According to DFT-LDA, La₂Cu₃Ga (Fmmm, #69) has a mean density of states in a window of roughly ±0.4 eV centred on EF of 0.846 states/eV per atom.

At the r2SCAN+rVV10 level, Pd substituting for Ta in Ba2BiTaO6 (R-3) (1 in 4) (remark: doubtful) shows a calculated max. energy gap near EF of 0.369 eV. In experiments on Ba2BiTaO6 (R-3), the band gap is 3.2 eV (film, 40 nm, optical absorption).

According to HSE06 hybrid DFT, a (110) slab of Hf₃RuZn₂ (~9 Å thick, outermost Ru replaced by Mn) has a vacuum work function of 4.38 eV.

At the HSE06 hybrid DFT level, the (100) surface of Sc2Co2Si (Immm) (3.8 Å film) shows a mean density of states in a window of roughly ±0.2 eV centred on EF of 0.583 states/eV per atom.

According to HSE12s, Hf3Ti2NbCoSb2 (Amm2) has a calculated VBM–CBM gap of 0.00 eV.

According to HSEsol, the (010) surface of MgIn2 (Cm) (8.4 Å film) has a vacuum work function of 3.59 eV.

According to MACE-MPA-0 (machine-learned potential), In₃BNP₃ (Cm, #8) has a formation energy per atom of -0.05 eV per atom.

At the DFT (PBEsol) level, Co₃NiCu₃(010) surface (Imm2, #44) (8.7 Å thick) shows a surface energy of 2.40 J/m².

According to optB88-vdW, Pb on the Ga site in BaSrGa₄O₈ (Imm2, #44) (1 out of 8) has a net magnetic moment of the simulation cell (spin only) of 1 μ_B and a highest spin magnetic moment among all atomic sites of 0.229 μ_B.

According to PET-MAD-S 1.6 (machine-learned potential), In₂Ga₂BAs₅ (R3m, #160) has a K0 of 65 GPa.

At the DFT (PBEsol) level, Nb on the Mo site in VTaMo₂O₁₀ (P4mm, #99) (1 out of 4) shows a mean density of states in a window of roughly ±0.4 eV centred on EF of 0.216 states/eV per atom, a degree of spin polarisation around EF of 0.90 %, a net magnetic moment of the simulation cell (spin only) of 1.567 μ_B and a highest spin magnetic moment among all atomic sites of 0.503 μ_B.

At the HSE06 hybrid DFT level, neutral antisite Cd on the Zn sublattice (site 1 of 4) in CdZn₄S₅ (Cm, #8) (relative to the pure elements, supercell of 30 atoms) shows an E_f of 0.48 eV.

At the r2SCAN meta-GGA level, a neutral Mo-site vacancy in TaNb₂Mo₂Si₁₀ (Fmmm, #69) (45-site supercell) shows a mean density of states in a window of roughly ±0.4 eV centred on EF of 0.339 states/eV per atom.

According to r2SCAN meta-GGA, an atomically thin sheet of Pd₂SeS₃ (Pc, #7) (N = 2 layers) has a calculated VBM–CBM gap of 0.48 eV.

At the BLYP level, SrPtAl3 (Fmm2) shows a mean density of states in a window of roughly ±0.4 eV centred on EF of 0.483 states/eV per atom.

At the r2SCAN meta-GGA level, Ti₆MoCo₅(010) surface (Cmmm, #65) (6.3 Å thick) shows a ⟨dNN⟩ of 2.506 Å, a height difference between the highest and lowest nuclei in the film of 4.300 Å and a minimum atomic pair distance r_min of 2.397 Å.

According to r2SCAN meta-GGA, In on the Zn site (site 2 of 2) in La₄Zn₃Si₅ (P6̄m2, #187) (1 out of 9) has a mean density of states in a window of roughly ±0.4 eV centred on EF of 0.404 states/eV per atom.

At the HSE06 hybrid DFT level, Ta₂V₂Si₄AsP₃ (I4mm, #107) shows a formation energy per atom of -0.62 eV per atom.

According to TPSS, Ca₂Pd₃Pt₃Al₄ (Cmmm, #65) (remark: doubtful) has a mean density of states in a window of roughly ±0.4 eV centred on EF of 0.271 states/eV per atom.

At the MACE-MPA-0 (machine-learned potential) level, RhCo₂NiAl₄ (R3̄m, #166) shows a VRH shear modulus G of 88.78 GPa, an isotropic Young's modulus in the Voigt–Reuss–Hill (VRH) scheme of 229.7 GPa, a c11 of 321.6 GPa, a c12 of 123.0 GPa, a c13 of 107.2 GPa and a c33 of 351.1 GPa.

According to DFT (PBEsol), MoInO₄ (P2₁/c, #14) has a highest spin magnetic moment among all atomic sites of 0.564 μ_B.

At the MACE-MPA-0 (machine-learned potential) level, Ba₂Sr₇ (P3̄m1, #164) shows a volume per atom of 56.0 Å^3/atom.

According to r2SCAN meta-GGA, KSmF₄(001) surface (Pnma, #62) (15.3 Å thick) has a conduction band minimum below the vacuum level of 4.18 eV.

At the r2SCAN meta-GGA level, neutral antisite Zn on the Mg sublattice in MgHfCuZn (F4̄3m, #216) (32-site supercell) shows a mean density of states in a window of roughly ±0.4 eV centred on EF of 0.330 states/eV per atom.